DFT results

| Compound | Symmetry | Method | Remark | Formation energy per atom [eV atom⁻¹] | experiment |
|---|---|---|---|---|---|
| HfZrSi$_2$O$_8$ | I-4m2, tetragonal | GGA-PBE | - | -3.18 | - |
| In3PAs2 | Imm2 | r²SCAN+rVV10 | doubtful: it includes the strain energy of another functional's geometry | -0.34 | - |
| BaSrBiNbO$_6$ | I-4, tetragonal | TPSS | doubtful: it includes the strain energy of another functional's geometry | -2.52 | - |
| SnGeCSi$_9$ | Cm, monoclinic | GGA-PBEsol | - | 0.21 | - |
| GeSi3 | P21/m | TPSS | doubtful: it includes the strain energy of another functional's geometry | 0.03 | - |
| CsCl-type TiRu | - | PET-MAD-S 1.6 (machine-learned potential) | - | -0.85 | formation enthalpy -154 kJ/mol (calorimetry) |
| ε-Ag$_3$Sn | - | GGA-PBEsol | doubtful: it includes the strain energy of another functional's geometry | -0.03 | formation enthalpy -18.76 kJ/mol (298.15 K, solid-state EMF at 327-427 K) |
| Hf$_3$Se$_5$Te | R3, rhombohedral | LDA | doubtful: it includes the strain energy of another functional's geometry | -1.27 | - |